Calculated properties

According to DFT-HSE06, Mg2PtCu (Cmmm) (in the unit cell of Mg2PtPd) (remark: doubtful) has a mean Fermi velocity of 10.24 10⁵ m/s.
According to DFT-PBEsol, ZnCd4Se5 (I-4) has an elastic Debye temperature of 197.4 K.
According to DFT-r2SCAN, LuAuF6 (R-3) (remark: doubtful: it relaxed to a cell whose proportions differ from the given one's by over 8%) has a lowest optical phonon at the zone centre (negative if imaginary) of -237.8 cm⁻¹.
According to DFT-HSE06, Na2Al2OSe3 (C2) has a bulk modulus of 35 GPa.
Experimentally, HfGa3 (I4/mmm) has a volume of 17.01 Å³/atom (diffraction). According to PET-OMAD-S (machine-learned potential), HfGa3 (Fmmm) has a volume of 16.6 Å³ per atom.
At the DFT-r2SCAN level, BaSr3Zn2 (P4mm) (+1% uniaxial strain along [001]) shows a density of states within about 0.2 eV of the Fermi level of 0.822 states/eV per atom, an energy relative to the unstrained cell of 0.411 meV/atom and a uniaxial stress, positive in tension of 0.306 GPa.
At the DFT-PBEsol level, Fr2CuAgS3O (Cm) shows a volume of 33.2 Å³ per atom.
At the optB88-vdW level, Ru3Zn2Si (Cmmm) (in the unit cell of Ru3Al2Si) shows a density of states within about 0.2 eV of the Fermi level of 1.004 states/eV per atom.
At the PET-OMAD-S (machine-learned potential) level, BeAg2TiS4 (I-42m) shows a volume of 19.5 Å³ per atom.
According to DFT (LDA), Mg3Te2S (Cc) (+0.75% biaxial strain in the (001) plane) has a volume of 28.7 Å³ per atom.
At the DFT-HSE06 level, Cd4Hg3S6Se (R3m) shows a calculated band gap of 0.65 eV.
According to AK13, NaAsTe2 (R3m) has a mean electronic relative permittivity of 13.99 and a long-wavelength refractive index (mean over directions) of 3.741.
At the DFT-r2SCAN level, CsKLi2Te2 (P4mm) shows a mean electron mass of 0.29 electron masses.
At the DFT-PBEsol level, TiNbC2 (R3m) shows a bulk modulus of 276 GPa.
At the DFT-PBEsol level, Bi4Al3GaO12 (P-1) shows a volume of 11.0 Å³ per atom.
According to DFT-PBEsol, Ti4IrAu (P4/mmm) (on the lattice of Ti4IrCu) has a lowest optical phonon at the zone centre (negative if imaginary) of 80.20 cm⁻¹.